CsSnGaF6 in P1, -3.6% uniaxial strain along [001]
functional: HSE06 hybrid DFT
average volume per atom: 18.8 Å3/atom

ThSi2-type yttrium disilicide in I4$_1$/amd, -3% uniaxial strain parallel to [100]
functional: HSE06 hybrid DFT
average volume per atom: 18.9 Å3/atom
expt.: unstrained YSi2 (P6/mmm): volume 17.71 Å³/atom (diffraction)

LaRh$_2$P$_2$ in I4/mmm
functional: HSEsol
average volume per atom: 16.8 Å3/atom

In$_3$Ga$_2$As$_4$Sb in R3m
functional: HISS
average volume per atom: 26.9 Å3/atom

CuPdP in F$\bar{4}$3m
functional: HSE12s
average volume per atom: 14.6 Å3/atom

SnGe in C2/m, under 2 GPa pressure
functional: HSE06 hybrid DFT
average volume per atom: 27.7 Å3/atom

manganese aluminum in Pm$\bar{3}$m, biaxial ε$_∥$ = +1%, (111) plane
functional: SevenNet-l3i5 (machine-learned potential)
average volume per atom: 13.0 Å3/atom

BaCrNiAs$_2$ in I$\bar{4}$m2, under 4 GPa pressure
functional: r2SCAN meta-GGA
remark: doubtful
average volume per atom: 20.0 Å3/atom

KTaSe$_2$ in P$\bar{6}$m2
functional: r2SCAN meta-GGA
average volume per atom: 22.6 Å3/atom

Nb$_3$V$_3$Ir$_2$ in R32
functional: DFT (PBEsol)
average volume per atom: 15.0 Å3/atom

TiTa$_2$Mo in Immm
functional: EAM (force field)
average volume per atom: 17.2 Å3/atom

SrLuAuS$_3$ in Cmcm
functional: r2SCAN meta-GGA
average volume per atom: 22.3 Å3/atom

Ag2Al2TeS3 in C2
functional: MACE-MPA-0 (machine-learned potential)
average volume per atom: 24.0 Å3/atom

InGaS$_2$ in R3m, +0.5% uniaxial strain parallel to [0001]
functional: r2SCAN+D3(BJ)
average volume per atom: 24.0 Å3/atom

GeSi$_2$ in I4$_1$/amd
functional: PET-OMat-S (machine-learned potential)
average volume per atom: 21.4 Å3/atom

In$_2$Ga$_2$PSb$_3$ in P3m1
functional: PET-MAD-S 1.6 (machine-learned potential)
average volume per atom: 29.7 Å3/atom

In$_6$PAs$_5$ in C222
functional: r2SCAN+D3(BJ)-ATM
average volume per atom: 27.7 Å3/atom

CuGaSeS in I212121
functional: r2SCAN meta-GGA
average volume per atom: 20.1 Å3/atom

Na$_2$TlBiI$_4$Br$_2$ in P1
functional: r2SCAN+SOC
average volume per atom: 39.6 Å3/atom

Al$_5$As$_4$Sb in I$\bar{4}$
functional: r2SCAN meta-GGA
average volume per atom: 24.1 Å3/atom

LiCuZn$_2$ in Immm
functional: DFT (PBEsol)
average volume per atom: 12.6 Å3/atom

Sn$_3$Si$_6$C in Imm2, biaxial ε$_∥$ = +2%, (001) plane
functional: DFT (PBEsol)
average volume per atom: 22.0 Å3/atom

RbNa$_4$CuO$_2$Se in P4/mmm
functional: HSE06 hybrid DFT
average volume per atom: 22.0 Å3/atom

BaCa2Mg in Fm-3m
functional: rev-vdW-DF2
average volume per atom: 38.6 Å3/atom